DFT-r2SCAN gives Sr2As2O3Se2 in C2/c a volume of 23.1 Å3/atom. DFT-PBE gives KSrSb in P6_3/mmc, hexagonal a volume of 35.9 Å3/atom. r2SCAN+rVV10 gives KTa2O4F3 in I4/mmm, tetragonal a volume of 12.7 Å3/atom. r2SCAN+U predicts that MnFe4O8 in C2/m, monoclinic has a volume of 10.8 Å3/atom. DFT-PBE predicts that Ag2O3 in Fdd2, orthorhombic has a volume of 13.2 Å3/atom. Measurements on it find a volume of 12.36 Å³/atom (diffraction). r2SCAN+U gives K2V3O6(PO4) in Pna2_1, orthorhombic a volume of 14.1 Å3/atom. r2SCAN+rVV10 gives CoO2H in Pnnm (no spin) a volume of 6.7 Å3/atom. In the lab, CoO2H (P63/mmc) shows a volume of 7.77 Å³/atom (diffraction). DFT-r2SCAN gives LiNi2H3 in C2/m a volume of 6.5 Å3/atom. DFT-r2SCAN predicts that ZnMnO3 in R-3, rhombohedral has a volume of 9.7 Å3/atom. r2SCAN+U predicts that VReCl6 in P-31m, trigonal has a volume of 27.6 Å3/atom. r2SCAN0 gives ordered Na0.5Li0.5Cl in I4_1/amd, tetragonal a volume of 19.4 Å3/atom. DFT-PBE gives Cu2InGaS4 in I-4, tetragonal a volume of 20.5 Å3/atom. DFT-r2SCAN predicts that TiCrC2 in P6_3/mmc, hexagonal has a volume of 9.5 Å3/atom. DFT-r2SCAN predicts that LiSc2Rh5B2 in P4/mmm has a volume of 13.6 Å3/atom. rev-vdW-DF2 predicts that RbClO4 in Cmcm, orthorhombic has a volume of 17.7 Å3/atom. When RbClO4 (Pnma) is measured, the volume is 16.82 Å³/atom (diffraction). DFT-PBE gives HoAsS in Pnma, orthorhombic a volume of 20.6 Å3/atom.